Computed values

Within r2SCAN meta-GGA, Na2NbF6 in P42/mnm is found to have a calculated direct band gap of 0.88 eV.
Y2TeO6 in P212121, #19 was studied in r2SCAN meta-GGA, where its calculated direct band gap equals 4.16 eV and its calculated band gap with SOC equals 4.13 eV.
Within r2SCAN meta-GGA, tricalcium uranate in R-3, #148 is found to have a calculated direct band gap of 2.51 eV and a calculated band gap with SOC of 2.16 eV.
In the lab, BiSCl (Pnma) shows a band gap of 1.89 eV (experimental value quoted from Springer Materials). demicheleite-(Cl) (bismuth sulfide chloride) was studied in r²SCAN+rVV10, where its calculated direct band gap equals 2.22 eV and its calculated band gap with SOC equals 1.49 eV.
Y4N2Te2S in C2/m, #12 was studied in r2SCAN meta-GGA, where its calculated direct band gap equals 1.36 eV and its calculated band gap with SOC equals 1.12 eV.
Ag2MnTeO6 in R3 was studied in r²SCAN+U, where its calculated direct band gap equals 1.51 eV and its calculated band gap with SOC equals 1.39 eV.
praseodymium oxybromide in P4/nmm, #129 was studied in r²SCAN+rVV10 (remark: 4f levels left out), where its calculated direct band gap equals 4.79 eV.
Measurements on Ta2O5 (Amm2) find a band gap of 4.0 eV (powder, diffuse reflectance). Measurements on Ta2O5 (phase not stated) find a band gap of 4.0 eV. tantala in Pmma, #51 was studied in r2SCAN meta-GGA, where its calculated direct band gap equals 3.17 eV and its calculated band gap with SOC equals 2.49 eV.
Within r2SCAN meta-GGA, La3SbO7 in Cmcm, #63 is found to have a calculated direct band gap of 3.97 eV and a calculated band gap with SOC of 3.65 eV.
Within r2SCAN meta-GGA, HfZr2N4 in Cmcm, #63 is found to have a calculated direct band gap of 0.48 eV and a calculated band gap with SOC of 0.26 eV.
Within r2SCAN meta-GGA, CdIn2GeN4 in I-42m is found to have a calculated direct band gap of 0.45 eV.
wurtz-stannite Cu2FeSiS4 was studied in r2SCAN meta-GGA, where its calculated direct band gap equals 0.91 eV.
When MgGeN2 (Pna21) is measured, the band gap is 4.28 eV (film, optical transmittance). magnesium germanium nitride in I-42d, #122 was studied in r2SCAN meta-GGA, where its calculated direct band gap equals 3.19 eV.
Within r2SCAN meta-GGA, sodalite-type Sr4Al6WO16 in I-43m, #217 is found to have a calculated direct band gap of 4.16 eV and a calculated band gap with SOC of 4.16 eV.
La2NiAlO6 in C2/m, #12 was studied in r²SCAN+U, where its calculated direct band gap equals 0.79 eV.
calcium carbonate in P-1, #2 was studied in r2SCAN meta-GGA, where its calculated direct band gap equals 5.71 eV.
BaSeF in C2/m was studied in r²SCAN+rVV10, where its calculated direct band gap equals 2.19 eV.
barium oxychloride in P63mc, #186 was studied in r²SCAN+rVV10, where its calculated direct band gap equals 5.17 eV.
Within r²SCAN+rVV10, WMo2Te4Se2 in P3m1 is found to have a calculated direct band gap of 0.60 eV and a calculated band gap with SOC of 0.51 eV.
Ba2HoInSe5 in Cmc21 was studied in r²SCAN+rVV10 (remark: 4f levels left out), where its calculated direct band gap equals 1.60 eV.
GaAl2(PO4)3 in C2, #5 was studied in r2SCAN meta-GGA, where its calculated direct band gap equals 6.07 eV.
Within r²SCAN+U, Ca2Fe7O11 in C2/m is found to have a calculated direct band gap of 0.80 eV.
Experiment gives Cu2AlCrO4 (alloy, R-3m) a smallest direct gap of 3.17 eV (film, transmittance). Within r²SCAN+U, Cu2AlCrO4 in P-3m1 is found to have a calculated direct band gap of 2.35 eV.
Within r²SCAN+rVV10, diboron trisulfide in P21/c, #14 is found to have a calculated direct band gap of 2.61 eV.
Mg2VO4 in I41/amd, #141 was studied in r²SCAN+U, where its calculated direct band gap equals 0.72 eV.
Mg4ZrN4 in P-1, #2 was studied in r2SCAN meta-GGA, where its calculated direct band gap equals 2.04 eV.
Within r2SCAN meta-GGA, ZrTi2O6 in Cm, #8 is found to have a calculated direct band gap of 3.44 eV.
FeTiTe in F-43m was studied in r2SCAN meta-GGA, where its calculated direct band gap equals 1.74 eV and its calculated band gap with SOC equals 1.28 eV.
Within r²SCAN+U+rVV10, FeZrCl6 in C2/c, #15 is found to have a calculated direct band gap of 2.75 eV.
BeZnGe2As4 in I-42m, #121 was studied in r2SCAN meta-GGA, where its calculated direct band gap equals 0.35 eV.
In experiments on Mn3TeO6 (R-3), the optical gap is 2.6 eV (from a plot for an indirect gap, at room temperature, by diffuse reflectance, on a powder). manganese orthotellurate in R-3, #148 was studied in r²SCAN+U, where its calculated direct band gap equals 1.55 eV and its calculated band gap with SOC equals 1.55 eV.
Within r²SCAN+U, LiCeO2 in P21/c, #14 is found to have a calculated direct band gap of 1.40 eV.